Calculations on yttrium cobaltite (Pnma, #62) with DFT (r2SCAN) yield an average volume per atom of 10.2 A^3/atom.
With r2SCAN+rVV10, we obtain for CsBrCl4 (P21/c) an average volume per atom of 31.5 A^3/atom.
With DFT-PBEsol, we obtain for K₂MgPd₂ (P4/nmm, #129) an average volume per atom of 33.4 A^3/atom.
Calculations on (CF4)(ClF) (Pm) with rev-vdW-DF2 yield an average volume per atom of 17.8 A^3/atom.
With DFT (r2SCAN), we obtain for InGa₂Se₃ (Cm, #8) an average volume per atom of 27.4 A^3/atom.
With r2SCAN+rVV10, we obtain for CrSeBr (P42/mmc) an average volume per atom of 22.9 A^3/atom.
With r2SCAN+rVV10, we obtain for ZrGeP₄ (I4/mcm, #140) an average volume per atom of 19.0 A^3/atom.
Calculations on KCuAu₂S₂ (P2₁/m, #11) with DFT (r2SCAN) yield an average volume per atom of 25.6 A^3/atom.
With DFT (r2SCAN), we obtain for Li₂SrSiS₄ (I4̄2m, #121) an average volume per atom of 20.5 A^3/atom.
Calculations on Na2Mo3As3 (P-6m2) with r2SCAN+rVV10 yield an average volume per atom of 20.8 A^3/atom.
Calculations on Zr3B4C (R-3m) with DFT (r2SCAN) yield an average volume per atom of 11.0 A^3/atom.
With DFT (r2SCAN), we obtain for MoCrP₂ (Imm2, #44) an average volume per atom of 13.6 A^3/atom.
Calculations on MnCoRuGe (F4̄3m, #216) with DFT (r2SCAN) yield an average volume per atom of 12.8 A^3/atom.
Calculations on Zr₂HS₃Br₃ (Cm, #8) with r2SCAN+rVV10 yield an average volume per atom of 24.9 A^3/atom.
Calculations on TiNbS2 (P-6m2) with DFT (r2SCAN) yield an average volume per atom of 15.2 A^3/atom.
Calculations on Cs₂SbP (P2₁2₁2₁, #19) with r2SCAN+rVV10 yield an average volume per atom of 39.6 A^3/atom.
Calculations on TiWRe₂ (Fm3̄m, #225) with DFT (r2SCAN) yield an average volume per atom of 15.1 A^3/atom.
Calculations on CsIn(SeO₃)₂ (R3̄m, #166) with r2SCAN+rVV10 yield an average volume per atom of 17.6 A^3/atom.
With HSE06+D3, we obtain for SbTeI (Pnma) an average volume per atom of 32.7 A^3/atom. In experiments on SbTeI (C2/m), the volume is 34.63 Å³/atom (diffraction).
Calculations on Ag₃TeI (Pc, #7) with r2SCAN+rVV10 yield an average volume per atom of 26.2 A^3/atom.
With vdW-DF3-opt2, we obtain for gold(III) phosphate (C2/c, #15) an average volume per atom of 13.9 A^3/atom.
Calculations on NaMg(HCO₂)₃ (P2₁3, #198) with DFT (r2SCAN) yield an average volume per atom of 13.1 A^3/atom.
With r2SCAN+rVV10, we obtain for Rb₂AgVSe₄ (Fddd, #70) an average volume per atom of 30.1 A^3/atom. As measured, Rb2AgVSe4 (Fddd) has a volume of 30.71 Å³/atom (diffraction).
With DFT (r2SCAN), we obtain for Rb₄MgZnO₄ (I222, #23) an average volume per atom of 18.9 A^3/atom.
Calculations on SiH2 (Pnma) with r2SCAN+rVV10 yield an average volume per atom of 12.9 A^3/atom.
Calculations on Pt₂TeIBr (Imm2, #44) with r2SCAN+D4 yield an average volume per atom of 28.6 A^3/atom.
Calculations on Zn2NCl (Ima2) with r2SCAN+rVV10 yield an average volume per atom of 16.8 A^3/atom.
Calculations on PtTeICl (P21/m) with optB86b-vdW yield an average volume per atom of 25.7 A^3/atom.
With DFT (r2SCAN), we obtain for cesium strontium fluoride (Pm3̄m, #221) an average volume per atom of 21.6 A^3/atom.
With DFT (r2SCAN), we obtain for Cs2PbP2 (Ibam) an average volume per atom of 39.4 A^3/atom.
Calculations on Ba2AlNbO6 (R-3m) with DFT (r2SCAN) yield an average volume per atom of 13.4 A^3/atom.
Calculations on Sr₂Au₉ (Pmmm, #47) with DFT-PBEsol yield an average volume per atom of 21.6 A^3/atom.